First-principles data

Mg4Pt2InAl intermetallic (P-6m2, No. 187) | HSE06 | E_f: -0.70 eV atom⁻¹
AlGa2PBi2 (I-4m2) | PBEsol | E_f: 0.01 eV atom⁻¹
calcium zinc silicide CaZnSi2 (R-3m, No. 166) | PBEsol | E_f: -0.15 eV atom⁻¹
ZrTa2SiC2 (P63mc, No. 186) | SCAN (remark: doubtful: it includes the strain energy of another functional's geometry) | E_f: -0.68 eV atom⁻¹
Sc6Zn2HgAl3 intermetallic (Cmmm, No. 65) | r2SCAN+SOC | E_f: -0.49 eV atom⁻¹
TiV5Sn2 intermetallic (P-4m2, No. 115) | PET-OMat-S (machine-learned potential) | E_f: -0.10 eV atom⁻¹
yttrium tungsten fluoride YWF6 (Fm-3m, No. 225) | OFR2 | E_f: -2.77 eV atom⁻¹
PbCd2SSe2 (P3m1, No. 156) | rSCAN (remark: doubtful: it includes the strain energy of another functional's geometry) | E_f: -0.66 eV atom⁻¹
VMo (P4/nmm) | HSE06 | E_f: -0.11 eV atom⁻¹
Cs3TeH (Pm-3m, No. 221) | HSE06 | E_f: -0.75 eV atom⁻¹
lanthanum zirconium oxide La2Zr2O7 (C2/m, No. 12) | MACE-MPA-0 (machine-learned potential) | E_f: -3.54 eV atom⁻¹; vs measured: La2Zr2O7 (Fd-3m): formation enthalpy -4102 kJ/mol (powder, 298 K, high-temperature oxide melt drop solution calorimetry)
VCu intermetallic (P4/mmm, No. 123) | r2SCAN | E_f: 0.12 eV atom⁻¹